First-principles data

MnAu (R3̄m) / GGA-PBEsol (remark: not the ground state) / volume: 16 Å³/atom
SrPbGeO₄ (P2₁2₁2₁), +0.75% biaxial strain in the (010) plane / GGA-PBE / volume: 16 Å³/atom
Ge₅SiN₈ (R3̄m) / PW91 (remark: doubtful: it includes the strain energy of another functional's geometry) / energy of formation: -0.1 eV/atom
SnSi₇C₄Ge₄ (P3m1) / LAK (remark: doubtful: it includes the strain energy of another functional's geometry) / energy of formation: 0.4 eV/atom
Cs3Rb3O2Br2 (Fmmm), -1.5% biaxial strain in the (001) plane / GGA-PBE / lattice constant a: 10.99 Å / lattice constant b: 11.31 Å / lattice constant c: 11.87 Å / density: 3.810 g/cm³ / mean distance to the nearest neighbour: 3.048 Å / shortest distance from Br to its first shell of neighbours: 3.944 Å
BN, sheet, +2.4% uniaxial strain along a shortest lattice vector, other dimensions held / non-SCC DFTB+LJ (tight binding) / lowest optical phonon at the zone centre (negative if imaginary): 709.5 cm⁻¹
gamma-TeO₂ (P2₁2₁2₁) / GGA-PBE / longest distance from O to its first shell of neighbours: 2.103 Å
SnReSe₄ (P3̄m1), at 1 GPa / LDA / density of states within about 0.2 eV of the Fermi level: 0.509 states/eV per atom / spin polarisation near the Fermi level: 38.69 % / largest spin moment on one atom: 0.807 μB
PtNiSi₂ (Pmn2₁), +1% uniaxial strain along [010], other dimensions held / GGA-PBEsol / density of states within about 0.2 eV of the Fermi level: 0.265 states/eV per atom / energy relative to the unstrained cell: 1.172 meV/atom / uniaxial stress, positive in tension: 2.818 GPa
layered LiTiO2 (R-3m) / GGA-PBE / density of states at the Fermi level: 0.380 states/eV per atom / mean Fermi velocity: 4.461 10⁵ m/s
SnSiO₄ (P6₃) / GGA-PBE / volume: 19 Å³/atom
2H-Ge / PBE+rVV10L / volume: 24 Å³/atom; vs observed: Ge (Fd-3m): volume = 22.63 Å³/atom (diffraction)
ZrSnS₄ (P2/m), +1% uniaxial strain along [001] / PBE+D3(BJ) / lowest optical phonon at the zone centre (negative if imaginary): 40.15 cm⁻¹
MgZn₃O₄ (P1), Cm order with 42% unlike pairs / SevenNet-0+D3(BJ) (machine-learned potential) / volume: 12 Å³/atom
Fe₇Ge₄ (P6̄m2), -0.5% biaxial strain in the (11-20) plane / GGA-PBE / density of states within about 0.4 eV of the Fermi level: 0.835 states/eV per atom / spin polarisation near the Fermi level: -32.48 % / largest spin moment on one atom: 2.343 μB / energy relative to the unstrained cell: 0.481 meV/atom / mean in-plane stress, positive in tension: -1.261 GPa
Pb₂HfVO₆ (P4mm) / r²SCAN / net moment: 0.0 μB/atom
PdTiGe2 (Pmm2) / GGA-PBEsol / energy of formation: -0.4 eV/atom
Si7C6Ge (R3m), at 8 GPa / rev-vdW-DF2 (remark: doubtful: the cell's symmetry or starting geometry may have kept it from a lower structure) / volume: 11 Å³/atom
InAlAsSb (P3m1), +0.5% uniaxial strain along [11-20] / PET-OMat-S+D3(BJ) (machine-learned potential) / energy relative to the unstrained cell: 0.109 meV/atom / uniaxial stress, positive in tension: 0.271 GPa
Pb₂HfTiO₆ (I4mm), -1% biaxial strain in the (100) plane / GGA-PBEsol / volume: 13 Å³/atom
WMoS₄ (P6̄m2), +2% uniaxial strain along [11-20], other dimensions held / GW (G0W0 from PBE) / calculated band gap: 1.2 eV; vs observed: unstrained WMoS4 (alloy, P63/mmc): band gap = 1.4 eV (photoluminescence at ambient conditions)
2H-AgGaO2 (P63/mmc), -2.4% biaxial strain in the (0001) plane / PBE+D3 / mean electron mass: 0.30 m_e
CdZnF₄ (I4₁/amd) / GGA-PBE / volume: 12 Å³/atom
Pd (Fm-3m) / GFN1-xTB (tight binding) / bulk modulus: 150 GPa; vs observed: bulk modulus = 193 GPa (fcc, 298 K, from elastic constants)
Ga₂PAs (Pmn2₁), +2% biaxial strain in the (001) plane, other dimensions held / PBEsol+D3 / hole mass (harmonic mean over directions): 0.121 m_e
LiI (Fm3̄m), -3% biaxial strain in the (001) plane / GGA-PBEsol / energy relative to the unstrained cell: 8.229 meV/atom / mean in-plane stress, positive in tension: -1.785 GPa
Al₄P₃As (R3m), +1% uniaxial strain along [11-20] / PET-OMAD-S+D3(BJ) (machine-learned potential) / volume: 21 Å³/atom
HgCdSeTe (R3m) / SevenNet-l3i5+D3(BJ) (machine-learned potential) / volume: 32 Å³/atom
Mg₂TiGeO₆ (R3) / rigid-ion Morse (force field) / elastic constant C44: 59.87 GPa / Poisson's ratio (Hill average): 0.292 / longitudinal speed of sound in a polycrystal: 8.190 km/s / transverse speed of sound in a polycrystal: 4.437 km/s / elastic Debye temperature: 678.7 K
MgSnS2, sheet, +4% uniaxial strain along a shortest lattice vector, other dimensions held / r²SCAN (remark: doubtful) / electron affinity: 4.6 eV
In₁₀SbP₃As₆ (P1), +3% shear strain between [001] and [100] / LDA / energy relative to the unstrained cell: 2.497 meV/atom / shear stress: 1.034 GPa
ZnV₂O₆ (C2), +2.25% biaxial strain in the (001) plane / GGA-PBEsol (remark: doubtful) / hole mass (harmonic mean over directions): 2.336 m_e